Computed values

La2Pd3PtAgGa3 [Cm] ((001) plane strained biaxially by -3%) was studied in PBEsol, where its density of states N(E) averaged over approximately EF ± 0.4 eV equals 0.471 states/eV per atom, its energy relative to the unstrained structure equals 10.63 meV per atom and its mean in-plane normal stress in the tension-positive convention equals -3.594 GPa.
Within HSE06, ordered Hg0.5Zn0.5Se [Cm] (uniaxial strain ε = +0.75% along [11-20]) is found to have a d_max from Se to its first coordination shell of 2.649 angstrom and a mean strain normal to the load axis of -0.236 %.
Within r2SCAN, the V-Al compound V5Al4 [I4/mmm] ((110) in-plane biaxial strain of +1%, no out-of-plane cell relaxation) (remark: doubtful) is found to have an energy relative to the unstrained structure of 2.850 meV per atom.
Mg3AlB8 (magnesium aluminum boride) [P6/mmm] was studied in SG4, where its E_f equals -0.15 eV/atom.
Within PBEsol, the Rh-Ni-Cu compound Rh4NiCu5 [P3m1] ((0001) plane strained biaxially by -0.5%) (remark: doubtful) is found to have a density of states N(E) averaged over approximately EF ± 0.2 eV of 1.016 states/eV per atom.
Within SevenNet-l3i5+D3(BJ) (machine-learned potential), MnPdO4 (manganese palladium oxide) [C2/m] is found to have an average volume per atom of 11.3 A^3/atom.
Within HSE06, hcp Cu [P63/mmc] is found to have an average volume per atom of 12.0 A^3/atom. Experimentally, Cu (Fm-3m) has a volume of 11.60 Å³/atom (diffraction).
ScP [P63/mmc] was studied in PET-OMat-S (machine-learned potential), where its incompressibility equals 96 GPa.
Within r2SCAN, the Ti-Mo compound Ti3Mo4 [I4/mmm] (P = 10 GPa) is found to have an average volume per atom of 15.2 A^3/atom.
Within HSE06, the Ti-W-Al compound Ti2WAl2 [C2/m] is found to have a density of states N(E) averaged over approximately EF ± 0.2 eV of 0.391 states/eV per atom, a Voigt–Reuss–Hill shear modulus of 74.51 GPa, a Hill Young's modulus EH of 191.0 GPa, a ν_VRH of 0.282, a longitudinal wave speed cL in a polycrystal of 5.942 km s⁻¹ and a vt (polycrystal) of 3.274 km s⁻¹.
the Mg-Rh-Co-Ga compound MgRh4CoGa2 [P4/mmm] (shear strain of +1.2% between the [001] and [110] directions) was studied in HISS, where its density of states N(E) averaged over approximately EF ± 0.2 eV equals 0.242 states/eV per atom, its DOS spin polarization near EF equals -0.85 % and its highest spin magnetic moment among all atomic sites equals 2.530 Bohr magnetons.
Cu2CoCl4 (copper cobalt chloride) [I-42m] was studied in LDA, where its highest spin magnetic moment among all atomic sites equals 2.204 Bohr magnetons.